DFT results

FeMnAs (P4/nmm) (ε_[110] = -1.5%, uniaxial) was studied in DFT (PBE), where its mean density of states in a window of roughly ±0.4 eV centred on E_F equals 0.775 states/eV per atom, its highest spin magnetic moment among all atomic sites equals 3.223 μB, its strain energy equals 1.849 meV per atom and its uniaxial stress (+ tensile, − compressive) equals -3.032 GPa. Measurements on unstrained FeMnAs (P4/nmm) find an ordered moment of 3.6 μB (for Mn, neutron diffraction).
Within DFT (PBEsol), HfSi3O8 (P2/m) (on the lattice of GeSi3O8) is found to have a computed minimum direct band gap of 1.673 eV.
Within r2SCAN meta-GGA, rock-salt RbI (Fm-3m) is found to have a melting point of 810.5 K. In the lab, RbI (Fm-3m) shows a melting point of 920 K.
Within PET-OMat-S (machine-learned potential), GaVCSn (P3m1) is found to have a bulk modulus of 90 GPa.
NiAs-type SnIr (ε_[1-100] = +4.5%, uniaxial) was studied in PET-OMat-S (machine-learned potential), where its V/N equals 20.1 Å^3/atom. When unstrained SnIr (P63/mmc) is measured, the volume is 19.05 Å³/atom (diffraction).
HfSiC2 (P63mc) was studied in HSE06@PBE, where its computed band gap equals 1.74 eV.
SnGa (I-4m2) was studied in r2SCAN meta-GGA, where its V/N equals 23.1 Å^3/atom.
Pd3Ca2Ba2MgO8 (P4/mmm) was studied in MACE-MPA-0 (machine-learned potential), where its V/N equals 16.3 Å^3/atom.
Within DFT-LDA, As (Imma) (P = 2 GPa) (remark: doubtful: it includes the strain energy of another functional's geometry) is found to have a H − H(Cmce) of -50.76 meV per atom.
Sn3N4 (P31c) was studied in PET-OMat-S (machine-learned potential), where its G_VRH equals 47.41 GPa, its Hill Young's modulus E_H equals 125.9 GPa, its stiffness matrix element C11 equals 181.6 GPa, its stiffness matrix element C12 equals 88.24 GPa, its stiffness matrix element C13 equals 88.37 GPa and its stiffness matrix element C33 equals 202.6 GPa. In the lab, Sn3N4 (γ, spinel, Fd-3m) shows a shear modulus of 64 GPa (nanoindentation).
Within DFT (PBE), Ni4GeSi (Pmmn) is found to have an a-axis lattice constant of 3.967 angstrom, a cell parameter along the b axis of 5.043 angstrom, a length of lattice vector c of 6.893 angstrom, a density ρ of 8.079 g/cc, a mean nearest-neighbour distance of 2.358 angstrom and a shortest Ni nearest-neighbour distance of 2.265 angstrom.
ordered Ga0.5Al0.5P0.75As0.25 (Pm) (ε_biax = +1.2% in the (100) plane) was studied in DFT (PBEsol) (remark: without LO-TO splitting), where its highest-frequency Γ mode without LO–TO splitting equals 418 cm-1.
Within r2SCAN+rVV10, SnCd2O4 (Fd-3m) (remark: doubtful: it includes the strain energy of another functional's geometry) is found to have a formation energy per atom of -1.50 eV/atom.
Within PET-OMAD-S (machine-learned potential), GaBa2SbO6 (P4/mmm) is found to have a frequency of the lowest Γ-point optical mode (negative values denote imaginary frequencies) of 99.71 cm-1.
Within DFT-LDA, Al4GaInAs6 (C222) (ε_biax = -1.2% in the (001) plane) is found to have an average electron effective mass of 0.08 m₀.
Within DFT (PBEsol), TiC (P63/mmc) is found to have a V/N of 10.5 Å^3/atom. Experiment gives TiC (Fm-3m) a volume of 10.13 Å³/atom (diffraction).